Computed values

ferroelectric orthorhombic HfO₂(100), 5.3 Å film / HSE06@PBE / calculated lowest direct bandgap 5.917 eV; vs expt.: bulk HfO2 (phase not stated): smallest direct gap 5.9 eV
Fe₃Cu (Pm3̄m, No. 221) / EAM (force field) / isotropic aggregate VS 2.029 km s⁻¹ / Debye characteristic temperature from elastic data 297.3 K
SbAs(112̄0) (R3m, No. 160), 10.1 Å film / AM05 / surface energy σ 0.47 J/m²
La₂GaAlO₆(100) (I4/m, No. 87), 8.1 Å film / GGA-PBEsol / calculated energy band gap 3.22 eV
ordered CdS₀.₈Se₀.₂(100) (Imm2, No. 44), 6.2 Å film / GGA-PBEsol / mean NN distance 2.487 Å / distance between the top and bottom atomic planes of the slab 4.670 Å / minimum nearest-neighbour distance 2.452 Å
Ni (Fm-3m), Ir substituting for Ni, 1 in 27 / r²SCAN / D(E) averaged from about 0.4 eV below to about 0.4 eV above EF 1.125 states/eV per atom / spin polarization P close to the Fermi level -71.59 % / largest on-site spin moment 0.806 Bohr magnetons
beta-GaS (P6₃/mmc, No. 194), ultrathin sheet, 1 layer / LDA / calculated lowest direct bandgap 2.849 eV; vs expt.: bulk GaS (P63/mmc): smallest direct gap 3.05 eV
ordered W₀.₆Mo₀.₄(100) (C2/m, No. 12), 13.0 Å film / GGA-PBE / D(E) averaged from about 0.2 eV below to about 0.2 eV above EF 0.764 states/eV per atom
GaAl₃B₂As₅P (Cm, No. 8) / r2SCAN+rVV10 (remark: doubtful: it includes the strain energy of another functional's geometry) / formation energy referenced to the Cm phases of GaAl₃B₂P₆ and GaAl₃B₂As₆ 19.68 meV per atom
Ba3Pb7Ge2 (C2/m) / PET-OMAD-S (machine-learned potential) (remark: doubtful: the cell and its end members may not have kept one structure) / formation energy referenced to the R3̄m phases of BaPb₃ and BaGe₃ 30.73 meV per atom
AgCrSSe (R3m, No. 160) / GGA-PBE / largest on-site spin moment 2.752 Bohr magnetons
Ba₂RuNbO₆ (P4/mmm, No. 123) / GGA-PBE / calculated energy band gap 0.00 eV
CuAu-ordered GaAs₀.₅Sb₀.₅ (P4̄m2, No. 115), Sn_Sb defect, under +2.4% of biaxial strain in the (001) plane, 6.25% Sn / GGA-PBEsol / lattice constant a 4.278 Å / unit-cell edge length c 5.754 Å / average distance from the impurity site to the 4 nearest atoms 2.601 Å / relative change in mean atomic volume 0.287 %
CaH₂O₂ (P3̄m1, No. 164), ultrathin sheet, 3 layers / PBE+D3(BJ) / CBM depth below vacuum 1.07 eV
I-AuBr, Cd_Au defect, 6.25% Cd / PBE+D3(BJ) / unit-cell edge length c 9.110 Å / average distance from the impurity site to the 2 nearest atoms 2.857 Å / relative change in mean atomic volume 0.350 %
Nb₃S₄(0001) (P6₃/m, No. 176), 6.7 Å film / GGA-PBEsol / surface energy σ 1.20 J/m²
Be4TeSe3 (P-43m), neutral Se vacancy, 32-atom cell, from the pure elements / PET-OMat-S (machine-learned potential) / ΔEf 4.86 eV
TiSiGe (P2/c, No. 13) / r²SCAN / E_form -0.45 eV/atom
Ge3Si3N8 (P31c), Sb substituting for Si, 1 in 6 / PET-OMat-S (machine-learned potential) / substitution energy E_sub 5.79 eV
IrNiGe₂ (P2₁/m, No. 11) / GGA-PBE / calculated energy band gap 0.00 eV
rutile SnO₂ (P4₂/mnm, No. 136), neutral V_O defect, 24-atom cell, O-rich / GGA-PBEsol / ΔEf 4.12 eV
Co₂Ni₂GeSi₃ (Amm2, No. 38) / AM05 (remark: doubtful: it includes the strain energy of another functional's geometry) / formation energy referenced to the Amm2 phases of Ni₄GeSi₃ and Co₄GeSi₃ -28.39 meV per atom
B27 TiSi(100), 6.5 Å film / PW91 (remark: doubtful: it includes the strain energy of another functional's geometry) / surface energy σ 2.36 J/m²
HfTiSe₂Te₂ (Pm, No. 6), As_Te defect (next to 1 Hf and 2 Ti), 1 in 8 / SevenNet-0 (machine-learned potential) (remark: doubtful: it includes the strain energy of another functional's geometry) / substitution energy E_sub 0.54 eV